KAcTe2 (Fm-3m) by r2SCAN+rVV10 → formation energy from the elements -1.60 eV/atom
K2BaSnTe4 (I-42m), face: (0 0 1) by r2SCAN+rVV10 → weighted surface energy of the Wulff shape 0.39 J/m^2, dominant facet family's share of the equilibrium crystal shape (ECS) area 33 %, equilibrium morphology flatness 1, elongation of the equilibrium morphology 1.36, sphericity Ψ of the equilibrium particle shape 0.94, 5 nm particle formation energy -1.042 eV/atom
perovskite CaHfS3, H interstitial defect (H_i) by the study of a defect (r2SCAN, against HSE06's band edges) → mid-gap defect formation energy in the most favourable chemical-potential limit 0.96 eV
cubic perovskite CsMgCl3 by r2SCAN+rVV10 → E_ST(h⁺) 0.69 eV, position of the hole polaron level relative to the valence band edge 2.44 eV, hole polaron migration barrier 0.19 eV
Ru3SiP (P3m1) by r2SCAN → volume per atom 13.8 Å³ per atom
ScGa2 (P6/mmm) by r2SCAN → volume per atom 17.5 Å³ per atom [experimental value: ScGa2 (Imma): volume = 18.06 Å³/atom (diffraction)]
WS2 (dopant: Nb, doping density: 10^20.68/cm³, growth: 950 °C at anion share 0.9) by VASP (PBEsol with hybrid band edges) → base-10 logarithm of the hole concentration per cm³ 20.68, dopant supersaturation 0.158 eV
BaLa2ZnO5 (I4/mcm) by r2SCAN → ρ 6.74 g/cm^3, E_hull (compound itself excluded from the hull) -18 meV per atom, E_coh per atom 5.91 eV/atom
Zr2Ta3Si4 (P21/c) by r2SCAN+rVV10 → formation energy from the elements -0.88 eV/atom
Rh2InSi (Pmmn) by r2SCAN → volume per atom 16.4 Å³ per atom
Ni3Ga2Al (Cmcm) by r2SCAN → volume per atom 11.8 Å³ per atom
BeSi2O5 (Ccc2) by r2SCAN → volume per atom 11.6 Å³ per atom
RbScTe2 (R-3m) by r2SCAN+rVV10 → formation energy from the elements -1.47 eV/atom
ZrGa2Al (I4/mmm) by r2SCAN → volume per atom 17.0 Å³ per atom
LuY2Pt (Pna21) by r2SCAN → net magnetization 0.13 Bohr magnetons per atom
Si: silicon with 3 P added and 4 Si removed, in charge state +1, structure 58d62a by r2SCAN → ΔE vs. initial structure -0.54 eV